Computed values

1. barium yttrium oxide (BaY<sub>2</sub>O<sub>2</sub>) in No. 139: r2SCAN+rVV10 density 4.01 g cm⁻³, energy relative to competing phases 85 meV/atom, cohesive energy E<sub>c</sub> 5.85 eV/atom, electronic DOS g(E<sub>F</sub>) 0.49 per eV per atom
2. (130)-oriented TiGeSi surface in No. 15: r²SCAN work function φ 4.2 eV
3. hexagonal disodium carbonate: r2SCAN+rVV10 volume 12 Å^3/atom; vs measured: Na2CO3 (C2/m): volume 11.39 Å³/atom (110 K, diffraction)
4. Ga<sub>24</sub>Al<sub>7</sub>BN<sub>32</sub> in No. 1: r2SCANh calculated band gap 3.7 eV
5. Y<sub>11</sub>Pd<sub>4</sub>Cd<sub>9</sub> intermetallic in No. 65, (120) slab: r²SCAN surface energy 1.1 J/m2
6. LiPr<sub>2</sub>Ir<sub>2</sub> intermetallic in No. 71, neutral Ir vacancy: PBEsol (remark: 4f moments left out) total magnetic moment change ΔM upon vacancy formation 0.00 μ_B
7. NiB in Cmcm: r²SCAN net magnetic moment μ 0.0 μB/atom
8. NiAs-type vanadium monophosphide, ISPIN = 1: r2SCAN+rVV10 formation energy -0.9 eV/atom; vs measured: VP (P63/mmc): formation enthalpy -255.2 kJ/mol (298 K)